Calculated properties

## delafossite AgInO2 (R-3m), -2.4% uniaxial strain along [1-100]
LDA results
V/N: 14.2 Å³ per atom
expt.: unstrained AgInO2 (R-3m): volume = 14.63 Å³/atom (diffraction)

## ZrGeO4 (Cmmm)
r²SCAN results
V/N: 11.1 Å³ per atom
expt.: ZrGeO4 (I41/a): volume = 10.41 Å³/atom (diffraction)

## PdAuZn (I4mm), +0.75% biaxial strain in the (001) plane
HSE06 results
V/N: 15.5 Å³ per atom

## TaFeSr2O6 (Fm-3m)
HSE06 results
remark: not the ground state
V/N: 12.5 Å³ per atom
expt.: TaFeSr2O6 (P21/c): volume = 12.57 Å³/atom (diffraction)

## chalcostibite CuSbS2 (Pnma)
BEEF-vdW results
V/N: 22.0 Å³ per atom
expt.: volume = 20.69 Å³/atom (diffraction)

## KBrF2 (P63/mmc)
r2SCAN+D3(BJ) results
V/N: 23.4 Å³ per atom

## LuMo5 (P4/mmm)
r²SCAN results
V/N: 17.0 Å³ per atom

## Ga5In2P3As4 (R3m)
PET-OMAD-S (machine-learned potential) results
V/N: 23.1 Å³ per atom

## Mo3AsP2 (P-6m2)
PET-OMat-S (machine-learned potential) results
V/N: 15.1 Å³ per atom

## BiAgO2 (R-3m)
r2SCAN+D4 results
V/N: 18.2 Å³ per atom

## In3Al2As5 (I-4m2)
PBEsol results
V/N: 25.9 Å³ per atom

## HfSiC2 (P3m1), +1% uniaxial strain along [0001]
r²SCAN results
V/N: 13.1 Å³ per atom

## In3Pd3Pt3Sc2Zr (Imm2)
r²SCAN results
V/N: 17.6 Å³ per atom

## Ga2CoRu (C2/m)
HSE06 results
V/N: 12.6 Å³ per atom

## Lu6SeS12 (R-3)
PBEsol results
V/N: 21.5 Å³ per atom

## TiSi2C3 (P3m1)
PBEsol results
V/N: 11.2 Å³ per atom